First-principles data

crystal & symmetry & case & lab value & theory & remark & result \\
\hline
In$_2$Cu$_3$PdZr$_2$ & P$\bar{4}$m2, No. 115 & - & - & MACE-MPA-0 (machine-learned potential) & without LO-TO splitting & top zone-centre optical mode 184 cm⁻¹ \\
Al$_4$PAs$_2$Sb & P$\bar{4}$m2, No. 115 & - & - & hybrid DFT (HSE06) & - & computed VBM–CBM gap 1.67 eV \\
ZrV5Sn2 & P-4m2 & - & - & DFT-PBEsol & - & mean atomic volume 15.9 Å^3/atom \\
Sn$_2$Pb$_3$MgTe$_6$ & C2/m, No. 12 & - & - & DFT-PBEsol & - & mean atomic volume 31.4 Å^3/atom \\
Rh$_2$IrP$_3$I$_5$Cl & Cm, No. 8 & - & - & HSE06+D3(BJ) & - & energy of mixing ΔE$_{mix}$ (reference states: Rh$_3$P$_3$I$_5$Cl and Ir$_3$P$_3$I$_5$Cl, both in space group P31m) -1.639 meV per atom \\
Ge$_5$SSe$_2$Te$_2$ & R3m, No. 160 & (0001) in-plane biaxial strain of +2% & - & PET-OMat-S (machine-learned potential) & without LO-TO splitting & top zone-centre optical mode 225 cm⁻¹ \\
delafossite copper indium oxide & - & +0.75% uniaxial deformation along [11$\bar{2}$0] & unstrained CuInO2 (3-layer polytype, R-3m): highest zone-centre phonon = 678 cm⁻¹ (powder, Raman) & DFT (r2SCAN) & without LO-TO splitting & top zone-centre optical mode 670 cm⁻¹ \\
SrAsH & P2$_1$/m, No. 11 & (010) in-plane biaxial strain of +0.8% & - & hybrid DFT (HSE06) & - & mean atomic volume 22.6 Å^3/atom \\